compound  space group  case  functional  V/N [Å3/atom]  expt.
NaAlTe2  I4/mcm, No. 140  -  GGA-PBEsol  28.0  -
Cu2InAlS3Se  P1  -  LDA  19.6  -
ordered Lu2Te0.5S2.5  Pm, No. 6  -  r²SCAN  25.4  -
purple plague (AuAl2)  Fm-3m  -1.2% biaxial strain in the (001) plane  EAM (force field)  20.1  unstrained AuAl2 (Fm-3m): volume 18.00 Å³/atom (diffraction)
Ga2Al2PSb3  Pmm2, No. 25  -  GGA-PBEsol  26.5  -
Ti2CS  R3m, No. 160  -  r²SCAN  12.5  Ti2CS (P63/mmc): volume 12.49 Å³/atom (diffraction)
ZrSHCl  R3m, No. 160  +2.4% uniaxial strain along [1-100]  HSE06+D3(BJ)  16.3  -
CoAl7  P2/m  -  GGA-PBEsol  14.8  -
MoTe2  Pnnm, No. 58  -  optPBE-vdW  24.7  MoTe2 (P63/mmc): volume 24.96 Å³/atom (diffraction)
RbHS  Cmcm, No. 63  -2% biaxial strain in the (001) plane  r²SCAN+D3(BJ)  24.4  -
Y4C2SSe  P-6m2, No. 187  -  HSE12  19.6  -
CuGa2AsSe2  I-4m2, No. 119  -  PET-MAD-S 1.6 (machine-learned potential)  22.3  -
ordered ZnS0.6Te0.4  C2, No. 5  -  r²SCAN  22.8  -
Hg3ZnS3Te  R3m, No. 160  -  LDA  25.2  -
zinc-blende SiGe  F-43m  -  GFN1-xTB (tight binding)  23.1  -
NbNi  Pmma  -  r²SCAN  14.1  -
CrB-type ScSi  Cmcm, No. 63  at 7.5 GPa  PET-OMat-S (machine-learned potential)  17.0  -
InGa5P3As3  P3m1, No. 156  -  r²SCAN  22.4  -
TaNiGe  P63mc, No. 186  -  MS-B86bl  14.2  -
Th4N4ClF3  Cm, No. 8  -  GGA-PBEsol  18.0  -
Hf6ZrTiRh4  I4mm, No. 107  -  HSE  18.3  -
Ga2Al2As3Sb  Cmm2  +3% uniaxial strain along [010]  r²SCAN  24.7  -
ScPS2Se2  C2  -  r²SCAN  25.2  -
Sn2S3Te  Pm  -  rev-vdW-DF2  26.4  -
BeZnTe2  Pmc21, No. 26  -  GGA-PBEsol  24.8  -
Hf2O  Pnnm  -  PET-OMat-S (machine-learned potential)  15.3  -
Pt4Pd6LiAu  I4/mmm, No. 139  -  r²SCAN  15.0  -
Ca4Co2NiPtN4  Fmmm, No. 69  -  GGA-PBEsol  14.7  -
AcScTeO6  P312, No. 149  -  r²SCAN  14.8  -
BaSrMg4Ag6  P6/mmm, No. 191  +4.5% biaxial strain in the (10-10) plane  GGA-PBEsol  23.9  -
GaGeO3  P-31m  -  r²SCAN  12.6  -
4H-GaSe  -  +1% uniaxial strain along [11-20]  rVV10  25.8  unstrained GaSe (P63mc): volume 24.41 Å³/atom (diffraction)